Simulation summary

Q: What does r2SCAN give for LaPbSbO6 (space group P312) (at 20 gigapascals) (remark: without LO-TO splitting)?
A: The highest Γ-point phonon frequency is 747 cm⁻¹.

Task: estimate the PBEsol result for Cu2ZnSiS2Te2 (space group C2) (-1.5% biaxial strain in the (001) plane) (remark: without LO-TO splitting).
Answer: highest Γ-point phonon frequency 467 cm⁻¹

Task: estimate the r²SCAN+D3(BJ) result for Cl (space group I4/m) (remark: without LO-TO splitting).
Answer: highest Γ-point phonon frequency 496 cm⁻¹
In the lab, Cl (Cmce) shows a highest zone-centre phonon of 540 cm⁻¹ (15 K, Raman spectroscopy).

Task: estimate the MACE-MPA-0 (machine-learned potential) result for RbLaTl2Br6 (space group R3) (remark: without LO-TO splitting).
Answer: highest Γ-point phonon frequency 144 cm⁻¹